DFT results

LiBiO2 in P4/nmm, tetragonal by HSE06+D3 → mean atomic volume 13.3 Å³/atom [experiment: LiBiO2 (Ibam): volume = 14.51 Å³/atom (diffraction)]
ZrWRu2P2 in P21/m, monoclinic by DFT-r2SCAN (remark: the magnetic order is undecided) → largest atomic magnetic moment 0.26 μ_B, Js 0.05 T, magnitude of the spin polarization at the Fermi level 20 %, FM stabilisation energy against the most favourable competing order 1 meV per magnetic atom
Cu2InAlO4 in C2/c, monoclinic by the study of doping limits (r²SCAN, against HSE06's band edges) → lowest Fermi level attainable by p-type doping, referenced to the VBM -0.48 eV, n-type doping limit below the CBM 0.72 eV
LuThAsTe2 in Cmcm, orthorhombic by DFT-r2SCAN → ΔEf -1.48 eV per atom
NaSi2H in P3m1, trigonal by r²SCAN+rVV10 → mass density 1.94 g/cm³, energy relative to the most stable decomposition products 55 meV per atom, cohesive energy per atom 3.37 eV per atom
CaAuSi in Imm2, orthorhombic, (010) facet by DFT-r2SCAN → E_surf 1.01 J m⁻²
NdMg2 in Fd-3m, cubic, H_i by DFT-r2SCAN (remark: 4f moments left out) → H binding energy (one added atom) 0.48 eV, ΔV on adding one H atom 3.1 Å^3, total magnetic moment of the cell with one extra H atom relative to the pristine cell 0.00 μ_B
Na4V2O7 in C2/c by DFT-HSE06 → computed direct gap Eg^dir 5.23 eV
Ga-doped Si (1×10¹⁶ cm⁻³) under a strain of +0.35% by effective-mass theory with HSE06 parameters and dopant level → impurity ionization energy 45.7 meV
TlF in P4/nmm, tetragonal by r²SCAN+rVV10 → ΔEf -1.89 eV per atom [experiment: TlF (Pbcm): formation enthalpy = -325 kJ/mol, or -1.68 eV/atom (298 K)]
LaInO3 in Imma, orthorhombic by DFT-r2SCAN → total magnetic moment per atom 0.00 Bohr magnetons per atom
Nb2V2N5 in C2/m, monoclinic by DFT-r2SCAN → largest atomic magnetic moment 0.74 μ_B, Js 0.00 T, magnitude of the spin polarization at the Fermi level 0.0 %, FM stabilisation energy against the most favourable competing order -20 meV per magnetic atom